First-principles data

Calculations on niobium pentabromide (NbBr₅) (#2) with MS2 yield a calculated minimum direct band gap of 1.93 eV.
Calculations on KGaSnSe₄ (#23) (geometry optimized at the r²SCAN+rVV10 level) with G₀W₀@PBE yield a calculated minimum direct band gap of 3.07 eV. Experiment gives KGaSnSe4 (γ, cubic, Pa-3) a band gap of 2.1 eV.
With HSE06, corrected for spin-orbit coupling, we obtain for osmium digermanide (OsGe₂) (#12) a calculated minimum direct band gap of 0.81 eV.
With BLYP, we obtain for bismuth telluride iodide (BiTeI) (#156) (remark: it relaxed far from the starting structure) a calculated minimum direct band gap of 1.71 eV. Experiment gives BiTeI (P-3m1) a band gap of 0.38 eV.
With evGW0, we obtain for Zn₂MoO₄(TeO₃) (#4) (with r2SCAN cell and atomic positions) a calculated minimum direct band gap of 6.15 eV.
With QSGW, we obtain for wurtzite cadmium(II) sulfide (#186) (geometry optimized at the r²SCAN+rVV10 level) a calculated minimum direct band gap of 3.07 eV. When CdS (P63mc) is measured, the band gap is 2.4 eV (greenockite).
Calculations on cesium silver bismuth chloride double perovskite with vdW-DF3-opt2 yield a calculated minimum direct band gap of 2.71 eV.
Calculations on KAg₁₁V₄O₁₆ (#61) (with r2SCAN cell and atomic positions) with B3LYP yield a calculated minimum direct band gap of 2.48 eV.
Calculations on lithia (Li₂O) (#225) (with r2SCAN cell and atomic positions) with G₀W₀@r2SCAN yield a calculated minimum direct band gap of 8.72 eV.
With HSE06 hybrid DFT, we obtain for Rb₄Ge(P₂S₆)₂ (#15) (geometry optimized at the r²SCAN+rVV10 level) a calculated minimum direct band gap of 3.20 eV.
With B3LYP, we obtain for orthorhombic zinc germanium nitride (#33) a calculated minimum direct band gap of 3.44 eV. In the lab, it shows a band gap of 3.3 eV (orthorhombic).
Calculations on CaTa₄O₁₁ (#182) (with r2SCAN cell and atomic positions) with LC-ωPBE yield a calculated minimum direct band gap of 10.70 eV. Measurements on it find a band gap of 4.4 eV (powder).